We ran r2SCAN on rhombohedral lead zirconate (R3m) and found that its ρ is 7.81 g/cc, its energy above the convex hull of competing phases is 34 meV/atom and its E_coh is 6.12 eV per atom. In experiments on PbZrO3 (Pbam), the density is 8.3 g/cm³. When a (011)-oriented Ca1 Mo5 O8 surface (P2₁/c) is calculated with the study of adsorption in HSE06 (starting from r2SCAN's structures), the HSE06-calculated hydrogen adsorption energy ΔE_H is -0.65 eV. We ran r2SCAN on chalcopyrite CuBSe₂ (I4̄2d) and found that its G is 55 GPa and its Young's modulus of elasticity is 138 GPa. We ran r2SCAN on a (010)-oriented As1 P1 Si1 Zn1 surface (Cc) and found that its ionization potential (IP) is 5.58 eV. We ran HSE06 on tetradymite-type Sb₂Te₂Se (R3̄m) and found that its calculated minimum direct energy gap is 0.35 eV. Measurements on it find a band gap of 0.34 eV (296 K, optical transmission). We ran HSE06 on Al1 Cu2 Ga1 Te4 (I4̄) and found that its calculated energy gap is 1.63 eV. Measurements on Al1 Cu2 Ga1 Te4 (alloy, I-42d) find a band gap of 1.45 eV (nanostructure). We ran r2SCAN on Ga4 Pt4 Rb1 (I4/m) and found that its ρ is 10.49 g/cc, its energy above the convex hull of competing phases is 71 meV/atom, its E_coh is 4.43 eV per atom and its DOS at the Fermi level is 0.40 per eV per atom. We ran r2SCAN+rVV10 on a (010)-oriented La3 Sr1 Te4 surface (Cmmm) and found that its E_surf is 0.57 J/m2.